Task: estimate the harmonic phonons in HSE06 (as a correction to r²SCAN's) result for Zn2TeS (P-4m2).
Answer: mean phonon frequency by HSE06 162 cm⁻¹, zero-point energy by HSE06 30.1 meV per atom, lowest frequency by HSE06 among the waves that double the primitive cell (negative if imaginary) 48.1 cm⁻¹ and top of the phonon spectrum by HSE06 299 cm⁻¹

Task: estimate the r²SCAN+DMFT at 600 K with J = 1.2 eV and a fixed double counting result for Fe$_{3}$MnTi$_{2}$ (P6$_{3}$/mmc) (j: 1.2, double counting: fixed, bands: r2scan, kelvin: 600).
Answer: resistivity's change with a tenth of the assumed scattering rate 2 %, paramagnet's power factor at 600 K by DMFT 0.0 μW/(cm K²) and paramagnet's electronic thermal conductivity at 600 K by DMFT 10.7 W/(m K)

Task: estimate the r2SCAN result for GaIr$_{3}$Sc$_{3}$Ge$_{2}$ (P$\bar{6}$2m).
Answer: formation energy -1.03 eV per atom

Q: What does r2SCAN give for InHg$_{2}$CuS$_{4}$ (Pmn2$_{1}$)?
A: The volume is 23.5 Å³ per atom.

Measurements on SiO2 (P42/mnm) find a highest zone-centre phonon of 966.2 cm⁻¹ (Raman).
Task: estimate the r²SCAN, harmonic result for moganite (silica) (element: O).
Answer: lowest optical phonon at Γ (negative if imaginary) by r2SCAN 64 cm⁻¹, highest phonon at Γ without the LO shift by r2SCAN 1199 cm⁻¹, lowest phonon among the waves that double the cell (negative if imaginary) by r2SCAN 64 cm⁻¹, most imaginary phonon (negative, or 0 if there is none) by r2SCAN 0 cm⁻¹, top of the phonon spectrum by r2SCAN 1254 cm⁻¹ and mean phonon frequency by r2SCAN 567 cm⁻¹

Task: estimate the r2SCAN result for a (001) slab of Ta$_{3}$Li$_{2}$N$_{5}$ (C2/m).
Answer: surface energy 1.38 J/m²

Q: What does a Pourbaix diagram (r²SCAN, with tabulated energies of ions and oxides) give for Zn$_{2}$Ni$_{6}$C (Fm$\bar{3}$m) (pH: 7)?
A: The driving force to decompose in water at pH 7 and 1.23 V is 2.74 eV per atom, the share of its atoms other than O and H that dissolve or leave as gas at pH 7 and 1.23 V is 100 % and the volume of the solids with oxygen that it turns into at pH 7 and 1.23 V, over its own is 0.0.

Q: What does r²SCAN+U give for Mo$_{3}$Ni$_{2}$O$_{8}$ (P6$_{3}$mc)?
A: The formation energy is -1.67 eV per atom.

Task: estimate the r2SCAN result for Al$_{3}$Ho$_{2}$Si$_{2}$ (C2/m).
Answer: width of the hyperbolic range of photon energy 0.00 eV, chroma C* 1, lightness L* 80.2, redness a* 0.00, yellowness b* -1 and least plasma energy over polarisations 3.93 eV

Q: What does r²SCAN, with independent particles give for IrYGe$_{2}$ (Immm)?
A: The film's extinction coefficient k at 193 nm is 2.29, the film's refractive index n at 193 nm is 1.92 and the thickness for an optical density of 3 at 193 nm is 46 nm.

Q: What does r2SCAN give for AlGaZnTe$_{4}$ (I$\bar{4}$)?
A: The shear modulus is 22 GPa and the Young's modulus is 55 GPa.

Task: estimate the r2SCAN result for the (0001) surface of NaBC (P63/mmc) (remark: may be polar).
Answer: surface energy 1.77 J/m²

Task: estimate the r2SCAN result for MnPt7 (Fm-3m).
Answer: volume 15.2 Å³ per atom

Task: estimate the r2SCAN result for a (100) slab of PdRb$_{2}$P$_{2}$ (Cmcm) (remark: perhaps lowered by a distortion).
Answer: surface energy 0.37 J/m²

Q: What does r²SCAN+rVV10 give for BiSbS$_{3}$ (Pnma)?
A: The lattice thermal conductivity along a at 300 K by the Boltzmann equation in r2SCAN is 0.66 W/(m K), the lattice thermal conductivity along b at 300 K by the Boltzmann equation in r2SCAN is 3.10 W/(m K), the lattice thermal conductivity along c at 300 K by the Boltzmann equation in r2SCAN is 1.01 W/(m K), the free path beyond which half of the heat is carried at 300 K by the Boltzmann equation in r2SCAN is 18.9 nm, the mean lattice thermal conductivity with one isotope of each element at 300 K by the Boltzmann equation in r2SCAN is 1.59 W/(m K) and the share of the heat-carrying phonons' scattering that is by four-phonon collisions at 300 K by the Boltzmann equation in r2SCAN is 8.0 %.

Q: What does r²SCAN+U, with HSE06's ε∞ give for V$_{2}$In$_{2}$O$_{7}$ (Fd$\bar{3}$m)?
A: The highest vibration at Γ, with the longitudinal shift is 780 cm⁻¹ and the largest principal refractive index is 2.47.

Task: estimate the r²SCAN+rVV10 result for Bi4In2S9 (P-3c1).
Answer: bulk modulus 73 GPa

Q: What does Boltzmann equation in r²SCAN give for copper zinc silicon selenide (Cu$_{2}$ZnSiSe$_{4}$) (Pmn2$_{1}$)?
A: The share of the lattice thermal conductivity that is tunnelling between modes at 300 K by the Boltzmann equation in r2SCAN is 2.86 %, the ratio of the best direction's lattice thermal conductivity to the worst's at 300 K by the Boltzmann equation in r2SCAN is 1.28, the lattice thermal conductivity in its worst direction at 300 K by the Boltzmann equation in r2SCAN is 4.22 W/(m K), the mean width of the phonons, as a share of their frequency, at 300 K by the Boltzmann equation in r2SCAN is 2.15 % and the mean lattice thermal conductivity in r2SCAN at 300 K is 4.88 W/(m K).

Task: estimate the r2SCAN result for a (100) slab of AlCu$_{4}$Pr (Cmmm).
Answer: surface energy 1.49 J/m²

Task: estimate the r²SCAN+rVV10 result for AuSb (P63/mmc).
Answer: net magnetic moment 0.00 μB per atom

Q: What does HSE06+D3 give for Sb2OSeS (C2/m, no. 12)?
A: The net magnetic moment is 0.00 μB per atom.

Q: What does Meep, on r²SCAN+rVV10 give for Ho$_{3}$As$_{2}$S (Immm)?
A: The wire-grid extinction ratio at 365 nm is 20.4 dB and the wire-grid transmittance at 365 nm is 69 %.

Task: estimate the r2SCAN result for PdNa$_{2}$H$_{2}$ (I4/mmm).
Answer: phonon-limited resistivity at 300 K along the best direction in r2SCAN, with any correction for spin-orbit coupling 27.43 μΩ cm

Task: estimate the Meep, on r²SCAN result for AgGdSb$_{2}$ (P4/nmm) (gap: HSE06, wavelength: 365, period: 100, width: 30, height: 150).
Answer: wire-grid extinction ratio at 365 nm 32.9 dB and wire-grid transmittance at 365 nm 65 %

Task: estimate the r2SCAN result for the (001) surface of Sr4LaO(BO3)3 (Cm).
Answer: surface energy 0.91 J/m²

Task: estimate the r2SCAN result for the (001) surface of NiMnFeS4 (Imma).
Answer: surface energy 0.70 J/m²

Q: What does r2SCAN give for AlCuZr$_{4}$ (P$\bar{6}$m2)?
A: The ratio of the second-greatest to the greatest of the three principal plasma energies is 1, the share of sunlight that a flat surface absorbs is 42 %, the transmittance of daylight through a film 10 nm thick is 21 %, the plasmonic quality −ε1/ε2 at 633 nm is 0.00, the reflectance at 633 nm is 54 % and the contrast of the reflectance between polarisations at 633 nm is 6 points.

Experimentally, InPO4 (Cmcm) has a volume of 11.75 Å³/atom (diffraction).
Q: What does HSE06 give for indium phosphate (InPO$_{4}$) (Pnma)?
A: The volume is 12.5 Å³ per atom.

Q: What does HSE06 give for GaYTe$_{2}$ (R$\bar{3}$m)?
A: The calculated band gap is 0.19 eV.

Q: What does r²SCAN+rVV10 give for SnGa$_{4}$Sb$_{2}$Se (I$\bar{4}$)?
A: The formation energy is -0.21 eV per atom.

Q: What does HSE06 give for ZnCu$_{2}$SiTe$_{2}$Se$_{2}$ (C2) (remark: with a line 100% as strong at 398 cm⁻¹)?
A: The frequency of the strongest infrared line in HSE06 is 364 cm⁻¹.

Task: estimate the r2SCAN result for a (10$\bar{1}$2) slab of GaHf$_{2}$N (P6$_{3}$/mmc).
Answer: surface energy 1.92 J/m²